First-principles data

r2SCAN predicts that cubic calcium lanthanum oxide (CaLa2O4) (space group Fd-3m) (remark: without LO-TO splitting) has a top zone-centre optical mode of 486 1/cm.
HSEsol predicts that infinite-layer SrCuO2 (space group P4/mmm) (+0.75% uniaxial strain along [100]) has a volume of 12.8 Å^3/atom.
PBEsol gives tetragonal CaLa2Zn intermetallic (space group P4/mmm) (-1.6% biaxial strain in the (100) plane) a lowest zone-centre optic mode frequency (negative when imaginary) of 75.00 1/cm.
vdW-DF-cx gives tetragonal cadmium zinc sulfide (CdZn2S3) (space group I-4m2) (+3% biaxial strain in the (001) plane, other dimensions held) a total energy per atom referenced to zero strain of 16.30 meV atom⁻¹ and a mean biaxial stress (tension positive) of 3.711 GPa.
r2SCAN predicts that orthorhombic ordered Mo0.5W0.5Ge2 (space group Cmmm) has an electronic DOS in a window of about ±0.4 eV centered on the Fermi energy of 0.213 states/eV per atom, a highest Gamma-point phonon wavenumber of the calculated cell of 267.8 1/cm and a ΔE_mix vs. I4/mmm WGe2 and I4/mmm MoGe2 of -1.907 meV atom⁻¹.
GAM predicts that orthorhombic barium magnesium germanide (BaMgGe) (space group Pnma) (remark: doubtful: it relaxed to a cell whose proportions differ from the given one's by over 8%) has a volume of 29.8 Å^3/atom. Measurements on BaMgGe (P4/nmm) find a volume of 28.42 Å³/atom (diffraction).
SevenNet-l3i5 (machine-learned potential) predicts that rhombohedral La3AsO6 (space group R-3) has a VRH shear modulus G of 33.28 GPa, a Young's modulus (Voigt–Reuss–Hill average) of 90.29 GPa, an elastic modulus C11 of 174.2 GPa, an elastic modulus C12 of 89.18 GPa, an elastic modulus C13 of 87.18 GPa and an elastic modulus C33 of 106.7 GPa.
PBEsol predicts that hexagonal BaIn5 intermetallic (space group P6/mmm) has a bulk modulus of 37 GPa.
PBEsol gives cubic Ba3GeO5 (space group P-43m) a CBM effective mass of 0.40 mₑ.
PBEsol gives tetragonal Au6Pd intermetallic (space group P4/mmm) a lowest zone-centre optic mode frequency (negative when imaginary) of 58.61 1/cm, a ρab (phonon-limited, 300 K) of 3.484 μΩ cm, a phonon-limited resistivity along the c axis at 300 K of 4.141 μΩ cm, a λe-ph of 0.127 and an electronic mean free path at T = 300 K of 36.50 nm.
LDA predicts that tetragonal ScIrCoAl intermetallic (space group I-4m2) has a volume of 13.6 Å^3/atom.
r2SCAN gives stannite-type Cu2HgSnTe4 a lowest zone-centre optic mode frequency (negative when imaginary) of 36.21 1/cm.
PET-MAD-S 1.6 (machine-learned potential) gives MgZr2Ti (space group P4/mmm) a volume of 21.7 Å^3/atom.
HLE17 predicts that trigonal Nb2W3Mo4 intermetallic (space group P-3m1) (-1% biaxial strain in the (0001) plane) has an electronic DOS in a window of about ±0.2 eV centered on the Fermi energy of 0.542 states/eV per atom.
PBEsol predicts that TlSrBr3 (space group R3c) has an E_form of -1.71 eV atom⁻¹.
r2SCAN+rVV10 gives orthorhombic Rh2Ni3 intermetallic (space group Immm) (-1.5% biaxial strain in the (100) plane, other dimensions held) a total magnetic moment per atom of 0.89 μB per atom.
HSE06+D3(BJ) gives rhombohedral CaCdAsCl (space group R-3m) an E_form of -1.44 eV atom⁻¹.
TPSSh predicts that KHBr2 (space group R-3m) (-1.2% uniaxial strain along [1-100]) has a volume of 38.6 Å^3/atom.
TM gives tetragonal copper niobium antimonide (CuNb2Sb3) (space group P-4m2) (-1.5% uniaxial strain along [001]) a volume of 19.1 Å^3/atom.
PBEsol predicts that monoclinic Ti2VCN2 (space group Cm) has an electronic DOS in a window of about ±0.2 eV centered on the Fermi energy of 0.791 states/eV per atom, a spin polarization ratio near the Fermi energy of 1.93 %, a VRH shear modulus G of 146.9 GPa, a Young's modulus (Voigt–Reuss–Hill average) of 374.4 GPa, a maximum site-projected spin moment of 0.054 μB and an intraband plasma frequency ωp (isotropic average) of 2.615 eV.
r2SCAN predicts that tetragonal cesium palladium hydride (Cs2PdH4) (space group P4_2/mnm) (+2.4% uniaxial strain along [001]) has a volume of 24.8 Å^3/atom.
PBEsol predicts that LaZn2HgSi (space group Fmm2) has an electronic DOS in a window of about ±0.4 eV centered on the Fermi energy of 0.286 states/eV per atom, a highest Gamma-point phonon wavenumber of the calculated cell of 312.6 1/cm and a ΔE_mix vs. I4mm LaZn3Si and I4mm LaHg3Si of -16.49 meV atom⁻¹.
r2SCAN predicts that RbK3N4F2 (space group Cm) has a K–neighbour distance averaged over the 8 closest atoms of 2.838 Å and a Rb–neighbour distance averaged over the 8 closest atoms of 2.932 Å.
DD-r2SCANH gives orthorhombic ordered Ge0.25Si0.75O2 (space group Pmmm) a computed direct gap Eg,dir of 7.979 eV.
PET-MAD-S 1.6 (machine-learned potential) predicts that monoclinic ordered Cd0.6Zn0.4Se0.8Te0.2 (space group Cm) (at 4 GPa) (remark: without LO-TO splitting) has a top zone-centre optical mode of 240 1/cm.
HSE06 gives tetragonal calcium gold antimonide (Ca2AuSb) (space group I4/mmm) a computed bandgap of 0.34 eV.
HSE06 predicts that orthorhombic YTaN2O (space group Pmc2_1) has a computed bandgap of 2.49 eV. Experiment gives YTaN2O (alloy, Pnma) a band gap of 2.1 eV (diffuse reflectance).
rev-vdW-DF2 predicts that hexagonal scandium aluminum nitride (Sc3AlN) (space group P6_3/mmc) has an electronic DOS in a window of about ±0.2 eV centered on the Fermi energy of 0.874 states/eV per atom.
r2SCAN gives MgPb2Ge2S5 (space group R3m) a computed bandgap of 0.45 eV.
WC gives LaAg2Ga2 (space group I4/mmm) an electronic DOS in a window of about ±0.2 eV centered on the Fermi energy of 0.571 states/eV per atom.
HSE06 gives hexagonal SrZn2Pd3 intermetallic (space group P6/mmm) an E_form of -0.76 eV atom⁻¹.
r2SCAN gives rhombohedral ordered Ga0.75Al0.25P0.25As0.75 (space group R3m) (-1.2% biaxial strain in the (11-20) plane) a lowest zone-centre optic mode frequency (negative when imaginary) of 53.13 1/cm.